Computed values

Measurements on Ca3(BO3)2 (R-3c) find a volume of 11.59 Å³/atom (diffraction). Calculations on takedaite (tricalcium diborate) with r²SCAN yield an average volume per atom of 11.5 Å³/atom.

With r2SCAN+rVV10, we obtain for Ca3MgTeSe3 [P4/mmm] an average volume per atom of 25.9 Å³/atom.

With r²SCAN, we obtain for NaDyO2 (sodium dysprosium oxide) [R-3m, rhombohedral] an average volume per atom of 13.7 Å³/atom.

With r2SCAN+rVV10, we obtain for Li3Al3Sb2Te2Br2 [P-4m2, tetragonal] an average volume per atom of 27.8 Å³/atom.

With rev-vdW-DF2, we obtain for magnesium hexafluorostannate [R-3, rhombohedral] an average volume per atom of 13.5 Å³/atom.

Calculations on BiTeSe [C2/m, monoclinic] with r2SCAN+rVV10 yield an average volume per atom of 31.9 Å³/atom.

Experiment gives Mo3Te4 (R-3) a volume of 24.94 Å³/atom (293 K, diffraction). With r²SCAN, we obtain for Chevrel-phase Mo3Te4 an average volume per atom of 26.4 Å³/atom.

With r²SCAN, we obtain for ScGeTe3 [P-31m, trigonal] an average volume per atom of 32.7 Å³/atom.